Simulation summary

With GGA-PBEsol, we obtain for Si5Ge6C (space group P3m1) (+1.5% strain applied along the [0001] axis) a calculated bandgap of 0.0 eV.
With LDA, we obtain for K4Te3Se (space group Pm) a calculated bandgap of 0.5 eV.
Calculations on WMo11 (space group Immm) (+1.8% shear strain between [001] and [010]) with r²SCAN yield a nearest-neighbor distance averaged over all atoms of 2.708 angstrom, a minimum first-shell coordination distance d_min of W of 2.713 angstrom and a first-shell W bond distance (max.) of 2.757 angstrom.
With GGA-PBEsol, we obtain for Heusler Co2MnGa (space group Fm-3m) (-2.4% uniaxial strain along [110], other dimensions held) a calculated bandgap of 0.0 eV. As measured, unstrained Co2MnGa (Fm-3m) has a band gap of 0 eV (a metal, no gap).
Calculations on In2GaSbN4 (space group Amm2) (lattice fixed to that of In2GaAlN4) with r²SCAN yield a nearest-neighbor distance averaged over all atoms of 1.990 angstrom and an average Sb-site bond length (4 nearest neighbors) of 2.109 angstrom.
Calculations on Au2ZnSiS2Te2 (space group C2) with HSE06 yield a calculated bandgap of 2.0 eV.
With GGA-PBEsol, we obtain for La2Zn5Ga3 (space group P-4m2) a bulk modulus K of 80 GPa.
With r²SCAN0, we obtain for C8H6O4S2W (space group P-1) (external pressure of 2 GPa) a calculated Eg^dir of 3.186 eV.
With PET-OMat-S (machine-learned potential), we obtain for Ni9ZnSi2 (space group P4/mmm) an elastic constant C44 of 121.9 GPa, a Poisson's ratio from the Hill-averaged bulk and shear moduli of 0.310, a polycrystalline longitudinal sound velocity of 6.248 km s⁻¹, a vt (polycrystal) of 3.281 km s⁻¹ and a θD from elastic constants of 492.4 K.
Calculations on Ge3Si3N8 (space group R3) (+1.5% strain applied along the [0001] axis) with GLLB-SC yield a CBM effective mass of 0.34 m₀.
With GGA-PBEsol, we obtain for Hf3ZrC2S2 (space group P-3m1) an atomic volume of 15 Å^3/atom.
Calculations on Sc3S (space group R-3c) with GGA-PBEsol (remark: doubtful: the average over energy may be far from the value at the Fermi level itself, and can even change the other way) yield an average DOS within approximately ±0.2 eV of the Fermi level of 1.227 states/eV per atom.
Calculations on Li2Ti7Nb6O30 (space group P3) (-4.5% strain applied along the [1-100] axis) with r²SCAN (remark: doubtful) yield a CBM effective mass of 3.16 m₀.
With GGA-PBEsol, we obtain for Ba2WO5 (space group Pnma) (under biaxial strain of +0.5% in the (001) plane) an atomic volume of 15 Å^3/atom.
With rev-vdW-DF2, we obtain for Sn4SeS3 (space group Pm) an atomic volume of 25 Å^3/atom.
With r²SCAN+rVV10, we obtain for TiAl3-type VPt3 a heat of formation of -0.5 eV/atom. Measurements on VPt3 (I4/mmm) find a formation enthalpy of -110 kJ/mol (direct synthesis calorimetry at 1473 K).
With GGA-PBEsol, we obtain for Be3Zn3SeTe5 (space group P3m1) a heat of formation of -0.4 eV/atom.
Calculations on MoNi3 (space group Pmmn) (+0.8% biaxial strain in the (001) plane) with HSEsol yield an atomic volume of 11 Å^3/atom. In experiments on unstrained MoNi3 (Pmmn), the volume is 11.90 Å³/atom (diffraction).
Calculations on MoRu4Al3 (space group P4/mmm) with HSE06 yield a calculated bandgap of 0.0 eV.
With WC, we obtain for Zn6SSe2Te3 (space group Pm) a CBM effective mass of 0.10 m₀.
With HSE06, we obtain for Si4CN3 (space group Cmmm) an average DOS within approximately ±0.2 eV of the Fermi level of 0.208 states/eV per atom.
Calculations on Nb7Sn (space group I4/mmm) with HSE06 yield a calculated bandgap of 0.0 eV.
With PBEsol+DMFT, we obtain for SrPd2SnP (space group I4mm) a largest persistent d-electron local moment in the paramagnet of 0.005 μB, a highest instantaneous on-site magnetic moment of the d electrons of 0.680 μB and a quasiparticle mass enhancement factor m*/mb of 1.013.
Calculations on CaAuZn3 (space group I4mm) with r²SCAN yield an atomic volume of 19 Å^3/atom.
With LDA, we obtain for Ga7Bi2 (space group P-31m) a calculated bandgap of 0.0 eV.
With MS2, we obtain for Mg2Mn2S3Se (space group Cm) (under uniaxial strain of +3% in the [001] direction, other dimensions fixed) a magnetization M of 0.0 μB/atom.
With GGA-PBEsol, we obtain for Mn3Sn2 (space group Pnma) (-1.5% biaxial strain in the (001) plane) an a of 7.148 angstrom, a lattice parameter b of 5.197 angstrom, a unit-cell parameter c of 8.341 angstrom, a ρ of 8.622 g/cm³, a nearest-neighbor distance averaged over all atoms of 2.544 angstrom and a minimum first-shell coordination distance d_min of Sn of 2.565 angstrom. As measured, Mn3Sn2 (Pnma) has a = 7.555, b = 5.499, c = 8.584 Å (X-ray powder diffraction, on the paper's own axes).
With GGA-PBEsol, we obtain for MgHf4TiNi6 (space group Imm2) an average DOS within approximately ±0.4 eV of the Fermi level of 0.791 states/eV per atom.
With HSE06, we obtain for NbNi4Co (space group F-43m) (remark: doubtful) an atomic volume of 12 Å^3/atom.
Calculations on AgAuZnSiTe4 (space group I-4) with AM05 yield a shear modulus (VRH average) of 16.30 GPa, an E_VRH of 44.22 GPa, an elastic constant C11 of 62.47 GPa, an elastic constant C12 of 41.43 GPa, an elastic constant C13 of 46.40 GPa and an elastic constant C33 of 70.80 GPa.
With SOGGA, we obtain for Ni5Cu7 (space group P3m1) a magnetization M of 0.0 μB/atom.
Calculations on Zr5VC6 (space group C2/m) (under biaxial strain of -2.25% in the (001) plane) with r²SCAN yield an a of 5.540 angstrom, a lattice parameter b of 9.598 angstrom, a unit-cell parameter c of 5.714 angstrom, a ρ of 6.690 g/cm³, a nearest-neighbor distance averaged over all atoms of 2.243 angstrom and a minimum first-shell coordination distance d_min of Zr of 2.287 angstrom.